| compound | space group | case | theory | remark | result | measured |
|---|---|---|---|---|---|---|
| Au5Sn | P2/m, no. 10 | - | r2SCAN meta-GGA | - | K0 127 GPa | - |
| AuMnO2 | R-3m, no. 166 | - | PET-OMat-S (machine-learned potential) | - | volume 13 Å³/atom | - |
| C4H6Cl10Ge4 | P-1, no. 2 | - | PET-MAD-S 1.6+D3(BJ) (machine-learned potential) | - | VRH shear modulus G 4.93 GPa; VRH Young's modulus 12.55 GPa; ν_VRH 0.274 | - |
| La9Co2NiBi3 | P-3m1, no. 164 | +2.4% uniaxial strain parallel to [1-100] | DFT (PBEsol) | - | E_strain 2.758 meV/atom; applied uniaxial stress (σ > 0 for tension) 1.156 GPa | - |
| Zn3Se2Te | P3m1 | - | SevenNet-0 (machine-learned potential) | - | min. optical phonon freq. at Γ (imag. as negative) 38.51 cm⁻¹ | - |
| TaW7 | I4/mmm, no. 139 | - | HSE06 hybrid DFT | - | volume 16 Å³/atom | - |
| Fe3Al | I4/mmm, no. 139 | -2% (001) biaxial strain | SevenNet-l3i5 (machine-learned potential) | - | E_strain 2.513 meV/atom; average in-plane stress (tensile positive) -1.311 GPa | - |
| Cd3MgSSe3 | P3m1, no. 156 | - | DFT (PBEsol) | doubtful | static relative permittivity 10 | - |
| polar orthorhombic ZrO2 | - | +3% (010) biaxial strain | HSE06 hybrid DFT | - | me* 1.27 mₑ | - |
| Ta5Nb3 | P4/mmm | - | r2SCAN meta-GGA | - | formation enthalpy 0.0 eV per atom | - |
| In4BiSe3 | I4/mmm, no. 139 | - | HSE06 hybrid DFT | - | calculated band gap 0.0 eV | - |
| C14H14N4O6 | P-1, no. 2 | at 1.5 GPa | r2SCAN+D3(BJ) | - | volume 8 Å³/atom | C14H14N4O6 (P-1) at ambient pressure: volume = 9.12 Å³/atom (100 K, diffraction) |